YAl2Si2 (P-3m1): calculated and measured properties

### Lattice constant a
| source | value | notes |
|---|---|---|
| lab | 4.195 Å | powder, X-ray diffraction |
| DFT-PBE | 4.208 Å | calculated |
| DFT-r2SCAN | 4.179 Å | calculated |
| DFT-PBEsol | 4.176 Å | calculated |

### Volume
| source | value | notes |
|---|---|---|
| lab | 20.06 Å³/atom | diffraction |
| PET-OMat-S (machine-learned potential) | 20.15 Å³/atom | calculated |
| SCAN | 19.88 Å³/atom | calculated |
| vdW-DF-C09 | 19.88 Å³/atom | calculated |
| DFT-PBEsol | 19.62 Å³/atom | calculated |
| optB88-vdW | 20.16 Å³/atom | calculated |
| the RPA on the volume (on r2SCAN's orbitals) | 20.03 Å³/atom | calculated |
| DFT-r2SCAN | 20.02 Å³/atom | calculated |
| SevenNet-0 (machine-learned potential) | 20.21 Å³/atom | calculated |
| PET-OMAD-S (machine-learned potential) | 19.59 Å³/atom | calculated |
| DFT (LDA) | 19.18 Å³/atom | calculated |
| r2SCAN+rVV10 | 19.89 Å³/atom | calculated |
| DFT-PBE | 20.13 Å³/atom | calculated |
| WC | 19.78 Å³/atom | calculated |
| SevenNet-l3i5 (machine-learned potential) | 20.19 Å³/atom | calculated |

### Band gap
| source | value | notes |
|---|---|---|
| lab | 0 eV | CaAl2Si2 type, a metal, no gap |
| PW91 | 0.00 eV | calculated |
| LAK | 0.00 eV | calculated |
| optB88-vdW | 0.00 eV | calculated |
| r2SCAN+SOC | 0.00 eV | calculated |
| SCAN | 0.00 eV | calculated |
| DFT (LDA) | 0.00 eV | calculated |
| DFT-r2SCAN | 0.00 eV | calculated |
| vdW-DF-C09 | 0.00 eV | calculated |
| r2SCAN+rVV10 | 0.00 eV | calculated |
| WC | 0.00 eV | calculated |
| PBE+SOC | 0.00 eV | calculated |
| RPBE | 0.00 eV | calculated |
| DFT-PBEsol | 0.00 eV | calculated |
| DFT-PBE | 0.00 eV | calculated |

### Lattice constant c
| source | value | notes |
|---|---|---|
| lab | 6.581 Å | powder, X-ray diffraction |
| DFT-PBE | 6.566 Å | calculated |
| DFT-r2SCAN | 6.604 Å | calculated |
| DFT-PBEsol | 6.494 Å | calculated |

### Debye temperature
| source | value | notes |
|---|---|---|
| lab | 390 K | CaAl2Si2 type, polycrystal, calorimetric, trace of Al impurity, relaxation calorimetry |
| DFT-r2SCAN | 457 K | calculated |
| PET-OMAD-S (machine-learned potential) | 411.3 K | calculated |